First-principles data

Within DFT (r2SCAN), HfC (space group P63/mmc) is found to have a cell volume per atom of 13.2 A^3/atom.
Within DFT (r2SCAN), SnAuCs2 (space group #81) (ISPIN = 1) is found to have a cell volume per atom of 45.5 A^3/atom.
Within DFT (r2SCAN), strontia (space group #44) is found to have a cell volume per atom of 19.0 A^3/atom. Experiment gives SrO (Fm-3m) a volume of 17.19 Å³/atom (298 K, diffraction).
Within DFT (r2SCAN), PdRbF6 (space group #148) is found to have a cell volume per atom of 15.2 A^3/atom.
PtPdTe3 (space group #166) was studied in vdW-DF3-opt2, where its cell volume per atom equals 23.9 A^3/atom.
Within DFT-PBE, V7MgH8 (space group #225) is found to have a cell volume per atom of 7.9 A^3/atom.
Within r2SCAN+rVV10, Ca3S2Br2 (space group #166) is found to have a cell volume per atom of 26.5 A^3/atom.
Ti2LiCl6 (space group #146) was studied in r2SCAN+U+rVV10, where its cell volume per atom equals 21.5 A^3/atom.
CdNiC4N4 (space group #139) was studied in DFT (r2SCAN), where its cell volume per atom equals 19.1 A^3/atom.
SnAu2Mn6 (space group #123) was studied in DFT (r2SCAN), where its cell volume per atom equals 16.6 A^3/atom.
ZnMn2LiN (space group #123) was studied in DFT (r2SCAN), where its cell volume per atom equals 12.2 A^3/atom.
Within DFT (r2SCAN), Os2PaSi2 (space group #139) is found to have a cell volume per atom of 16.6 A^3/atom.